DFT results

1. molybdenum mononitride in P6_3/mmc, (0001) biaxial strain, ε = -0.8%: PBEsol a-axis lattice constant 2.810 Å, cell parameter along the c axis 11.35 Å, ρ_calc 9.414 g/cm³, average distance from each atom to its closest neighbor 2.140 Å, d_min(N–first shell) 2.125 Å, maximum first-shell bond length around nitrogen 2.185 Å; vs lab value: unstrained MoN (hexagonal): density 9.18 g/cm³ (theoretical (full) density)
2. MoWSe4 in Pmmn: PBE+D3(BJ) a-axis lattice constant 3.279 Å, cell parameter along the b axis 12.76 Å, cell parameter along the c axis 5.680 Å, ρ_calc 8.326 g/cm³, average distance from each atom to its closest neighbor 2.529 Å, d_min(W–first shell) 2.528 Å
3. Ca3SiSe in P3m1: r²SCAN a-axis lattice constant 4.701 Å, cell parameter along the c axis 7.516 Å, ρ_calc 2.623 g/cm³, average distance from each atom to its closest neighbor 2.966 Å
4. HgCdSe2 in P-4m2, pressure: 3 GPa: LDA a-axis lattice constant 4.215 Å, cell parameter along the c axis 5.932 Å, ρ_calc 7.420 g/cm³, average distance from each atom to its closest neighbor 2.571 Å, d_min(Cd–first shell) 2.566 Å, maximum first-shell bond length around cadmium 2.566 Å
5. InSc4Y2N7 in I4mm: PBEsol a-axis lattice constant 3.271 Å, cell parameter along the c axis 32.38 Å, ρ_calc 5.470 g/cm³, average distance from each atom to its closest neighbor 2.220 Å
6. InZr2C MAX phase, uniaxial strain ∥ [0001]: -3%: r²SCAN a-axis lattice constant 3.384 Å, cell parameter along the c axis 14.60 Å, ρ_calc 7.096 g/cm³, average distance from each atom to its closest neighbor 2.507 Å, d_min(In–first shell) 3.118 Å, maximum first-shell bond length around indium 3.384 Å; vs lab value: unstrained InZr2C (MAX phase, P63/mmc): a = 3.34, c = 14.91 Å; unstrained InZr2C (P63/mmc): density 7.1 g/cm³
7. SnHfZn2O6 in P2_1/c, (010) biaxial strain, ε = -1.5%: PBEsol a-axis lattice constant 5.227 Å, cell parameter along the b axis 5.418 Å, cell parameter along the c axis 9.292 Å, ρ_calc 7.978 g/cm³, average distance from each atom to its closest neighbor 2.015 Å, d_min(Sn–first shell) 2.041 Å
8. Ni3PtGeSi3 in Pm, (010) biaxial strain, ε = +2%: PBE a-axis lattice constant 5.449 Å, cell parameter along the b axis 3.356 Å, cell parameter along the c axis 5.954 Å, ρ_calc 8.054 g/cm³, average distance from each atom to its closest neighbor 2.356 Å, d_min(Pt–first shell) 2.398 Å
9. AlIr5Mn2B2 in P4/mbm: PBE a-axis lattice constant 9.385 Å, cell parameter along the c axis 2.921 Å
10. CoW5 in Cmmm, pressure: 5 GPa: PBEsol a-axis lattice constant 3.152 Å, cell parameter along the b axis 12.93 Å, cell parameter along the c axis 4.334 Å, ρ_calc 18.39 g/cm³, average distance from each atom to its closest neighbor 2.635 Å, d_min(W–first shell) 2.633 Å
11. AlGa2PAs2 in C2, (001) biaxial strain, ε = +1.5%: PBEsol a-axis lattice constant 5.679 Å, cell parameter along the b axis 17.02 Å, cell parameter along the c axis 5.513 Å, ρ_calc 4.328 g/cm³, average distance from each atom to its closest neighbor 2.409 Å, d_min(As–first shell) 2.455 Å
12. Ir3PdSi2 in P-3m1, pressure: 3 GPa: PBE a-axis lattice constant 4.164 Å, cell parameter along the c axis 5.564 Å, ρ_calc 14.70 g/cm³, average distance from each atom to its closest neighbor 2.518 Å, mean distance between the Ir site and its first-shell neighbors 2.703 Å
13. alpha-elemental tin in Fd-3m, pressure: 4 GPa: PBEsol a-axis lattice constant 6.369 Å, ρ_calc 6.105 g/cm³, average distance from each atom to its closest neighbor 2.758 Å, d_min(Sn–first shell) 2.758 Å, maximum first-shell bond length around tin 2.758 Å, relative change in volume ΔV/V0 -7.633 %; vs lab value: Sn (Fd-3m) at ambient pressure: a = 6.483 Å (90 K); Sn (α (gray tin, diamond cubic), Fd-3m) at ambient pressure: density 5.77 g/cm³
14. Fe11Mo6C5 in C2/m: PBE a-axis lattice constant 10.88 Å, cell parameter along the b axis 7.648 Å, cell parameter along the c axis 6.506 Å, angle between the a and c axes of the conventional cell 120.5 °
15. SnGeSe2 in R-3m, +1.5% biaxial strain in the (11-20) plane: PBE a-axis lattice constant 4.171 Å, cell parameter along the c axis 20.64 Å, ρ_calc 5.663 g/cm³, average distance from each atom to its closest neighbor 2.902 Å, d_min(Ge–first shell) 2.866 Å, maximum first-shell bond length around germanium 2.903 Å
16. chromium ditelluride, isolated sheet: PBEsol (remark: not the ground state) a-axis lattice constant 3.631 Å, average distance from each atom to its closest neighbor 2.669 Å, geometric thickness (center to center of the outermost atoms) 3.305 Å, d_min(Cr–first shell) 2.669 Å, maximum first-shell bond length around chromium 2.669 Å
17. B2NAs in P-6m2: rVV10 a-axis lattice constant 3.060 Å, cell parameter along the c axis 6.876 Å, ρ_calc 3.292 g/cm³, average distance from each atom to its closest neighbor 1.767 Å
18. FeB-type NiY in Pnma, (100) biaxial strain, ε = +0.75%: PBEsol a-axis lattice constant 6.973 Å, cell parameter along the b axis 4.097 Å, cell parameter along the c axis 5.439 Å, ρ_calc 6.309 g/cm³, average distance from each atom to its closest neighbor 2.671 Å, d_min(Ni–first shell) 2.498 Å; vs lab value: NiY (Pnma): a = 7.156, b = 4.124, c = 5.515 Å (diffraction, on the paper's own axes)
19. WTiN2 in Pmm2: PBEsol a-axis lattice constant 2.774 Å, cell parameter along the b axis 2.845 Å, cell parameter along the c axis 4.918 Å, ρ_calc 11.11 g/cm³, average distance from each atom to its closest neighbor 2.137 Å
20. Nb2Pd3Se8 in Pbam, (001) biaxial strain, ε = -1%: r²SCAN a-axis lattice constant 10.90 Å, cell parameter along the b axis 15.23 Å, cell parameter along the c axis 3.601 Å, ρ_calc 6.315 g/cm³, average distance from each atom to its closest neighbor 2.478 Å, d_min(Se–first shell) 2.437 Å
21. AlScN2 in R-3m: r²SCAN a-axis lattice constant 3.037 Å, cell parameter along the c axis 14.75 Å, ρ_calc 4.228 g/cm³, average distance from each atom to its closest neighbor 2.114 Å, d_min(N–first shell) 2.086 Å, maximum first-shell bond length around nitrogen 2.199 Å
22. Al3Ta2Sc2 in P6/mmm, (0001) biaxial strain, ε = -0.5%: PBEsol a-axis lattice constant 5.204 Å, cell parameter along the c axis 5.276 Å, ρ_calc 7.150 g/cm³, average distance from each atom to its closest neighbor 2.694 Å, d_min(Ta–first shell) 2.521 Å, maximum first-shell bond length around tantalum 3.258 Å
23. GaAlN2 in P3m1, -3% biaxial strain in the (0001) plane: PBE a-axis lattice constant 3.077 Å, cell parameter along the c axis 15.64 Å, ρ_calc 4.845 g/cm³, average distance from each atom to its closest neighbor 1.897 Å, d_min(Ga–first shell) 1.915 Å, maximum first-shell bond length around gallium 1.973 Å
24. VLiSSe in Cm: PBEsol a-axis lattice constant 5.931 Å, cell parameter along the b axis 3.404 Å, cell parameter along the c axis 6.282 Å, ρ_calc 4.423 g/cm³, average distance from each atom to its closest neighbor 2.454 Å, angle between the a and c axes of the conventional cell 90.12 °